Computed values

Compound	Symmetry	System	Method	Remark	Result	observed
orthorhombic Mo1 Se8 W3	Pmm2	-	GFN1-xTB (tight binding)	-	theoretical band gap 1.20 eV	-
tetragonal Ge1 O8 Si1 Zr2	I-4	(110)-plane biaxial strain: +3%, cell clamped out of plane	PBE	-	theoretical band gap 3.62 eV	-
Zn2Hg4S3Te3	P3m1	-	PBEsol	-	density 7.066 g/cm³; mean distance to the nearest neighbour 2.568 Å; lattice constant a 4.247 Å; lattice constant c 21.25 Å; mean distance from the Zn site to its 4 nearest neighbours 2.505 Å	-
NbVO4	Cmmm	-	CHGNet 0.3.0 (machine-learned potential)	-	volume 11.6 Å³ per atom	-
NaLaZr2O6	I-42m	-	HSE06@PBE	-	theoretical smallest direct gap 5.728 eV	-
TaTiRu2Co2	Imm2	-4.5% biaxial strain in the (010) plane, other dimensions held	r2SCAN	-	theoretical band gap 0.00 eV	-
westerveldite (FeAs)	-	-	PBE	-	lattice constant a 5.468 Å; lattice constant b 3.275 Å; lattice constant c 6.045 Å; density 8.024 g/cm³; mean distance to the nearest neighbour 2.336 Å; shortest distance from As to its first shell of neighbours 2.336 Å	a = 5.456, b = 3.328, c = 6.031 Å (4 K, neutron powder diffraction, on the paper's own axes), density 7.83 g/cm³
Sc2YInO6	R3	+0.5% biaxial strain in the (0001) plane	GLLB-SC	doubtful	hole mass (harmonic mean over directions) 2.853 m_e	-
orthorhombic Co1 Ru3	Imm2	[010] axis strained uniaxially by +3%	SCAN	-	net moment 0.33 μB per atom	-
trigonal Pd1 Pt1 Se2	P-3m1	-	r2SCAN	-	density of states within about 0.2 eV of the Fermi level 0.435 states/eV per atom	-
tetragonal Fe2 Pd1 Pt1	P4/mmm	(100) plane strained biaxially by -2%	PBE	-	density of states within about 0.2 eV of the Fermi level 0.613 states/eV per atom; mean Fermi velocity 4.244 10⁵ m/s; spin polarisation near the Fermi level -49.36 %; largest spin moment on one atom 2.894 μB; energy relative to the unstrained cell 8.478 meV/atom; mean in-plane stress, positive in tension -5.232 GPa	-
monoclinic C5 Mo3 Ti3	Cm	-	PET-OMAD-S (machine-learned potential)	-	shear modulus (Hill average) 132.4 GPa; Young's modulus (Hill average) 331.4 GPa; Poisson's ratio (Hill average) 0.251; longitudinal speed of sound in a polycrystal 7.625 km/s; transverse speed of sound in a polycrystal 4.395 km/s; elastic Debye temperature 656.8 K	-
Hf3TiN4	I4/mmm	+1.2% biaxial strain in the (001) plane	PBE	-	density of states within about 0.2 eV of the Fermi level 0.366 states/eV per atom; energy relative to the unstrained cell 6.044 meV/atom; mean in-plane stress, positive in tension 7.120 GPa	-
tetragonal Ba2 O6 Sn1 Ti1	P4/mmm	(100) plane strained biaxially by -2.4%	HSE06	-	theoretical band gap 3.34 eV	-
tetragonal Fe1 Mn1	P4/mmm	-	PBE	doubtful	density of states within about 0.2 eV of the Fermi level 1.532 states/eV per atom; mean Fermi velocity 3.086 10⁵ m/s; Drude plasma energy (mean over directions) 6.763 eV; Drude plasma energy (in the basal plane) 6.784 eV; Drude plasma energy (along c) 6.721 eV; resistivity times mean free path, ρλ (mean over directions) 4.492 10⁻¹⁶ Ω m²	-
Cu	Fm-3m	-	EAM (force field)	-	longitudinal speed of sound in a polycrystal 4.753 km/s; transverse speed of sound in a polycrystal 2.318 km/s; elastic Debye temperature 340.4 K	longitudinal speed of sound 4759 m/s (annealed), transverse speed of sound 2260 m/s (mean value), Debye temperature 343 K (fcc)
orthorhombic Co1 Fe3 Ni3	Imm2	-	PET-OMat-S (machine-learned potential)	-	energy of formation -0.01 eV per atom	-
trigonal Ge2 Sb1 Sc1 Te5	P3m1	(0001) plane strained biaxially by -0.75%	LDA	-	mean electron mass 0.43 electron masses	-
monoclinic Hf1 S2 Se2 Zr1	Pm	+2.4% [010] uniaxial strain, lateral dimensions fixed	PBE+D3(BJ)	-	lowest optical phonon at the zone centre (negative if imaginary) 63.49 cm⁻¹	-
trigonal Al4 As1 P1 Sb2	P3m1	-	rSCAN	-	volume 25.4 Å³ per atom	-
tetragonal Ba3 Hf2 O9 Zr1	P4/mmm	-	PBEsol	without LO-TO splitting	top optical phonon 734 cm⁻¹	-
cubic Cl8 Mn1 Na6	Fm-3m	[110] axis strained uniaxially by +3%	LDA	-	net moment 0.33 μB per atom	-
novgorodovaite (CaCH2O3Cl)	-	(001)-plane biaxial strain: -1.5%, cell clamped out of plane	PET-OMat-S+D3(BJ) (machine-learned potential)	-	energy relative to the unstrained cell 2.857 meV/atom; mean in-plane stress, positive in tension -2.719 GPa	-
rock salt TlBr	-	in the TlI lattice	AM05	-	hole mass (harmonic mean over directions) 0.516 m_e	unstrained TlBr (cubic, Pm-3m): hole mass 0.7 m_e (polaron)
rhombohedral Ga1 S1	R-3m	[1-100] axis strained uniaxially by -3%	PET-MAD-S 1.6+D3(BJ) (machine-learned potential)	without LO-TO splitting	top optical phonon 374 cm⁻¹	Ga1 S1 (3R rhombohedral R-3m): highest zone-centre phonon 362 cm⁻¹ (film, Raman)
orthorhombic Ag1 La4 Li1 O8	Cmmm	-	r2SCAN0	-	theoretical smallest direct gap 3.739 eV	-
monoclinic In1 Li1 O1	C2/m	P = 8 GPa	PBE	-	volume 14.9 Å³ per atom	-
tetragonal Hf1 O8 Zr3	P-4m2	(001) plane strained biaxially by +3%	PBE0@PBE	-	theoretical smallest direct gap 6.382 eV	-
orthorhombic C3 Nb1 Ta2	Pmc21	-	LDA	-	theoretical band gap 0.00 eV	-
rhombohedral perovskite BiAlO3	-	-	PBE	-	density 8.237 g/cm³; mean distance to the nearest neighbour 1.982 Å; lattice constant a 5.424 Å; lattice constant c 13.48 Å; mean distance from the Bi site to its 6 nearest neighbours 2.426 Å	density 8.201 g/cm³ (perovskite, from unit-cell volume), a = 5.375, c = 13.393 Å (trigonal)
CdSn2Se2Te	C2	C2 order with 50% unlike pairs	LDA (VWN)	doubtful: it includes the strain energy of another functional's geometry	energy relative to the Imm2 order -1.201 meV/atom	-
orthorhombic Br1 Cs1 Ge1 I2	Pmmm	(001) plane strained biaxially by +1.6%	GW (G0W0@PBE)	-	theoretical band gap 2.29 eV	-